Compound, Space group, System, Method, Remark, Result, experiment
SiC, R-3m, "(11-20) surface, 4.6 Å film", HSE06, -, work function 4.3 eV, "SiC (alpha, P63mc): work function = 4.6 eV (300 K)"
1T-SnSe2, P-3m1, "sheet, 2 layers", HSEsol, -, calculated electronic band gap 1.2 eV, bulk SnSe2 (P-3m1): band gap = 1.31 eV (indirect absorption edge at 5-300 K)
rhombohedral thallium(I) oxide, R3̄m, "two-dimensional crystal, number of layers: 2", HSE06, -, valence band maximum below the vacuum level 5.1 eV, -
hexagonal ordered W₀.₅Mo₀.₅Te₂, P6̄m2, "arsenic atom occupying a tellurium lattice site (next to 3 Mo), site fraction 1/16", MACE-MPA-0 (machine-learned potential), doubtful: it includes the strain energy of another functional's geometry, substitutional energy 0.7 eV, -
tin disulfide, -, two-dimensional crystal, PBEsol, -, E_vac − E_CBM 5.2 eV, -
triclinic ordered Hf₀.₅Zr₀.₅Br₃.₅Cl₀.₅, P1, -, PBE+D3(BJ), -, density 4.521 g/cm^3; average nearest-neighbor distance 2.527 Å; a-axis length 6.451 Å; b-axis lattice constant 6.620 Å; length of lattice vector c 7.811 Å; mean nearest-neighbour distance of Cl 2.480 Å, -
SnSi4C5, I-4, "P substituting for C (next to 4 Si), 1 in 20", PW91, -, calculated width of the largest electronic gap close to E_F 1.499 eV; calculated E_LUMO − E_HOMO 0.000 eV, -
ordered Sn₀.₅Si₀.₅STe, -, two-dimensional crystal, vdW-DF-C09, doubtful, work function 4.7 eV, -
orthorhombic WHf₂ReSe₈, Pmm2, -, LDA, -, N(E) within ~0.4 eV of E_F 0.436 states/eV per atom, -
monoclinic aluminum selenide, Cc, "(010) surface, 10.0 Å thick", r²SCAN, -, average nearest-neighbor distance 2.363 Å; film thickness measured between the outermost atomic centers 8.539 Å; smallest interatomic separation 2.313 Å, -
rhombohedral ordered Ga₀.₅Al₁.₅O₃, R3, "neutral aluminum-on-gallium antisite defect, 40-atom supercell", HSE06@PBE, -, calculated width of the largest electronic gap close to E_F 6.484 eV; calculated E_LUMO − E_HOMO 6.484 eV, "Ga0.5Al1.5O3 (alloy, R-3c): band gap = 7.88 eV (film, XPS energy-loss onset)"
cubic CsRbSnCl₆, F4̄3m, -, r²SCAN, doubtful: it includes the strain energy of another functional's geometry, formation energy referenced to the Fm3̄m phases of Cs₂SnCl₆ and Rb₂SnCl₆ 2.435 meV per atom, -